Simulation summary

crystal & symmetry & case & theory & result & experiment \\
\hline
ThPt4Ge12 & Im-3 & neutral Th interstitial, 34-atom cell & r2SCAN & maximum displacement of a host atom from its unrelaxed position 1.506 angstrom & - \\
LTO La$_2$NiO$_4$ & - & substitutional scandium on the lanthanum site (Sc$_\text{La}$), x_Sc = 12.5% & r2SCAN & calculated largest E$_g$ near the Fermi energy 0.999 eV; calculated gap between the highest occupied and lowest unoccupied levels 0.999 eV & undoped La2NiO4 (Cmce): optical gap = 4.0 eV (for charge-transfer excitations, at an unstated temperature) \\
Fe4CoAl & - & (110) film, about 8 Å thick, with In for the outermost Al & HSE06 & magnetic moment 2.2 Bohr magnetons per atom & - \\
SrAgIn2 & R-3m & - & PBEsol & volume 27 A^3/atom & - \\
BrHIY & P$\bar{3}$m1 & ultrathin sheet, 1-layer & HSE06+D3 & energy of cleavage 0.2 J/m² & - \\
Al$_2$GaIn$_5$N$_4$P$_4$ & Pm & - & r2SCAN & ρ 4.952 g/cm3; mean NN distance 2.121 angstrom; cell parameter a 6.484 angstrom; b-axis length 3.728 angstrom; cell length c 12.36 angstrom; β (conventional cell) 99.96 deg & - \\
PdGa3 & Cmcm & - & HSE06 & electronic density of states near the Fermi level (within about 0.2 eV) 0.201 states/eV per atom & - \\
Ir$_6$Ti$_5$V & Immm & (0 0 1) facet, thickness t = 6.1 Å & vdW-DF-cx & workfunction 3.9 eV & - \\
GeHf$_4$N$_2$P & P$\bar{6}$m2 & (11$\bar{2}$0) facet, thickness t = 4.9 Å & r2SCAN+SOC & workfunction 3.5 eV & - \\
Al$_4$As$_2$CdSb$_2$Se & Pm & - & MACE-MPA-0 (machine-learned potential) & volume 27 A^3/atom & - \\
Ge$_2$Nb$_2$Ta & P4/mbm & - & r2SCAN & heat of formation -0.5 eV atom⁻¹ & - \\
GeMn$_4$S$_8$ & R$\bar{3}$m & neutral nitrogen in an interstitial position (N$_\text{i}$), cell size N$_{atoms}$ = 26 & HISS & net spin magnetic moment per cell 29 μ_B; largest local spin magnetic moment μ$_{spin}$ 4.271 μ_B & - \\